## cubic HfNiSi (#216)
SevenNet-l3i5 (machine-learned potential) results
average volume per atom: 16.3 Å³/atom

## InAl3N4 (Cm), +3% uniaxial strain along [010]
LAK results
average electron effective mass: 0.27 m₀

## monoclinic TaVN$_{2}$ (#8)
r2SCAN results
density ρ: 9.167 g/cc
mean NN distance: 1.916 angstrom
a: 12.55 angstrom
b: 3.096 angstrom
unit cell dimension c: 5.306 angstrom
interaxial angle β in the conventional cell: 114.0 degrees

## TiN (titanium mononitride), ε_[001] = +1%, uniaxial
r2SCAN+D3(BJ)-ATM results
average volume per atom: 9.5 Å³/atom
experimental value: unstrained TiN (Fm-3m): volume 9.49 Å³/atom (diffraction)

## orthorhombic Cd$_{2}$Nb (#70)
PBEsol results
average DOS within approximately ±0.4 eV of the Fermi level: 0.628 states/eV per atom

## HfGeN2 (P4/mmm)
PBEsol results
remark: without LO-TO splitting
highest-frequency Γ mode without LO–TO splitting: 451 cm-1

## orthorhombic ordered Ba$_{0.5}$Sr$_{0.5}$ZrO$_{3}$ (#44)
HSE06@PBE results
theoretical smallest valence-to-conduction band gap at the same k-point: 5.506 eV

## rhombohedral LiMg$_{5}$O$_{3}$F$_{5}$ (#160)
SevenNet-0 (machine-learned potential) results
elastic stiffness c44: 33.90 GPa

## orthorhombic W$_{2}$MoN$_{3}$ (#44), ordered Imm2 structure with 42% unlike-atom pairs
PBEsol results
ΔE$_{f}$: -0.39 eV per atom

## monoclinic W$_{6}$C$_{5}$ (#12), ε_[100] = +1.5%, uniaxial
SevenNet-0 (machine-learned potential) results
average volume per atom: 11.2 Å³/atom

## CaS3 (Pmm2)
PBEsol results
⟨v$_{F}$⟩: 13.45 10⁵ m/s

## Ba2CrFeO5 (Cc)
PBE+U results
a: 18.00 angstrom
b: 5.761 angstrom
unit cell dimension c: 5.710 angstrom
interaxial angle β in the conventional cell: 107.3 degrees

## monoclinic SnSSe (#12)
PBE+D3 results
average volume per atom: 24.9 Å³/atom

## CoPtSi4 (P4/mmm)
LDA results
ΔE$_{f}$: -0.57 eV per atom

## CoNiGeSi (P21), +1.6% biaxial strain in the (001) plane
rVV10 results
average DOS within approximately ±0.2 eV of the Fermi level: 0.508 states/eV per atom

## rhombohedral Li$_{7}$NbO$_{6}$ (#146), +2% (0001) biaxial strain
PET-OMat-S (machine-learned potential) results
E$_{strain}$: 3.785 meV per atom
average in-plane stress (σ$_{xx}$ + σ$_{yy}$)/2 (tensile > 0): 3.103 GPa

## rhombohedral Rb$_{2}$TeCl$_{3}$Br$_{3}$ (#160), uniaxial strain ∥ [11$\bar{2}$0]: +4.5%, transverse dimensions constant
MACE-MPA-0 (machine-learned potential) results
E$_{strain}$: 0.301 meV per atom
axial stress under uniaxial loading (tensile positive): 0.554 GPa

## trigonal ordered Ge$_{0.5}$SiSn$_{0.5}$C (#156)
PBEsol results
average DOS within approximately ±0.2 eV of the Fermi level: 0.139 states/eV per atom

## Nb2O5 (Pbam)
HSE06@PBE results
theoretical smallest valence-to-conduction band gap at the same k-point: 4.426 eV
experimental value: Nb2O5 (orthorhombic, Pbam): band gap 3.5 eV

## tetragonal BaSnHf$_{2}$O$_{6}$ (#123)
PBEsol results
average volume per atom: 14.0 Å³/atom

## MnS (R-3m), -2.25% biaxial strain in the (0001) plane, other dimensions held
PET-OMat-S (machine-learned potential) results
highest Gamma-point phonon wavenumber of the calculated cell: 287.1 cm-1

## gamma-Fe2SiO4 (Fd-3m)
PBEsol results
ΔE$_{f}$: -1.78 eV per atom
experimental value: formation enthalpy -1471.5 kJ/mol (γ, spinel, 298 K, evaluated from phase equilibrium and calorimetric data)

## trigonal LiSbTe$_{2}$ (#164)
MACE-MPA-0 (machine-learned potential) results
remark: without LO-TO splitting
highest-frequency Γ mode without LO–TO splitting: 199 cm-1

## greenockite (cadmium sulphide)
PBE results
bulk modulus K: 53 GPa
experimental value: bulk modulus 61.5 GPa

## rhombohedral ordered Ge$_{2.5}$Si$_{0.5}$N$_{4}$ (#166), -3% (0001) biaxial strain
HSE06@PBE results
theoretical smallest valence-to-conduction band gap at the same k-point: 3.312 eV

## SnGe (Pmna), +0.5% biaxial strain in the (001) plane
PBEsol results
average volume per atom: 28.6 Å³/atom

## monoclinic RuNiGe$_{2}$ (#4), at 4 gigapascals
PBE results
a: 4.727 angstrom
b: 4.789 angstrom
unit cell dimension c: 4.768 angstrom
density ρ: 9.386 g/cc
mean NN distance: 2.440 angstrom
min. Ru–1NN distance: 2.448 angstrom

## CaMn2Ta2O9 (Cmc21)
PBE+U results
ΔE$_{f}$: -2.88 eV per atom

## W3ReO12 (P4/mmm)
LAK results
average volume per atom: 13.8 Å³/atom

## Ag5AsBr2 (No. 166), 0.5 GPa
PBEsol results
average DOS within approximately ±0.2 eV of the Fermi level: 0.216 states/eV per atom

## In7BP6As2 (Pm)
LDA results
B-site bond length averaged over the 4 nearest neighbours: 2.167 angstrom

## rutile stannic oxide (#136)
PBE results
average volume per atom: 12.6 Å³/atom
experimental value: volume 11.91 Å³/atom (diffraction)